Task: estimate the DFT-PBE result for TiTaSi4 [F222] (-2.4% uniaxial strain along [100], other dimensions held).
Answer: computed energy band gap 0.00 eV

Measurements on NbRu (P4/mmm) find a volume of 15.21 Å³/atom (diffraction).
Q: What does rSCAN give for tetragonal NbRu [P4/mmm, #123]?
A: The average volume per atom is 15.7 A^3/atom.

Task: estimate the rigid-ion Morse (force field) result for Sr2SnZrO6 [P4/mmm] (at 9 GPa).
Answer: average volume per atom 13.3 A^3/atom

Q: What does DFT (LDA) give for rhombohedral SnCdSeTe [R3m, #160]?
A: The ΔE$_{f}$ is -0.32 eV atom⁻¹.

Task: estimate the DFT-PBEsol result for trigonal InGa$_{5}$As$_{6}$ [P3m1, #156] (remark: without LO-TO splitting).
Answer: top zone-centre optical mode 269 1/cm

Task: estimate the DFT-HSE06 result for orthorhombic ScGeSbSe$_{4}$ [Cmme, #67].
Answer: computed energy band gap 0.17 eV

Task: estimate the DFT-PBEsol result for rhombohedral TiNbCN [R3m, #160] (+3.38% [1$\bar{1}$00]/[0001] shear strain).
Answer: computed energy band gap 0.00 eV

Q: What does DFT-r2SCAN give for tetragonal RbLiAu$_{2}$ [P4/mmm, #123] (pressurized to 4 GPa) (remark: doubtful)?
A: The average electron speed at the Fermi level is 6.078 10⁵ m/s.

Q: What does revPBE give for orthorhombic SbVO$_{4}$ [Cmmm, #65] (fixed SbNbO$_{4}$ cell)?
A: The DOS within ~0.2 eV of E$_{F}$ is 0.571 states/eV per atom, the spin polarisation near the Fermi level is 66.77 % and the largest atomic spin magnetic moment is 1.343 μB.

Task: estimate the DFT-PBE result for trigonal InGaPSb [P3m1, #156].
Answer: modulus of rigidity (Hill average) 25.51 GPa, E$_{VRH}$ 65.27 GPa, elastic stiffness constant C$_{11}$ 83.12 GPa, elastic stiffness constant C$_{12}$ 34.62 GPa, elastic stiffness constant C$_{13}$ 24.70 GPa and elastic stiffness constant C$_{33}$ 110.0 GPa

Q: What does DFT-r2SCAN give for InLiO [P4/mmm] (-2.25% biaxial strain in the (001) plane)?
A: The DOS within ~0.2 eV of E$_{F}$ is 0.114 states/eV per atom, the E(ε) − E(0) is 8.314 meV/atom and the mean biaxial stress (tension positive) is -4.484 GPa.

Task: estimate the DFT-PBE result for C16 Zr2Ni [I4/mcm] (+0.8% biaxial strain in the (001) plane).
Answer: (001) out-of-plane strain -0.846 %

In experiments on unstrained Ba3In2O6 (I4/mmm), the volume is 17.29 Å³/atom (diffraction).
Q: What does MACE-MPA-0 (machine-learned potential) give for tetragonal Ba$_{3}$In$_{2}$O$_{6}$ [I4/mmm, #139] (uniaxially strained by +2.4% along [001])?
A: The average volume per atom is 18.3 A^3/atom.

Task: estimate the SevenNet-l3i5 (machine-learned potential) result for monoclinic Bi$_{4}$AsO$_{4}$Br [C2/m, #12] (biaxially strained by -3% in the (001) plane).
Answer: E(ε) − E(0) 10.50 meV/atom and mean biaxial stress (tension positive) -2.845 GPa

Task: estimate the DFT-PBE result for tetragonal BaSrZr$_{2}$O$_{6}$ [P4/mmm, #123] (biaxially strained by +0.75% in the (001) plane).
Answer: average volume per atom 15.0 A^3/atom

Task: estimate the DFT-r2SCAN result for gamma-LiV$_{2}$O$_{5}$.
Answer: net spin moment 0.12 Bohr magnetons per atom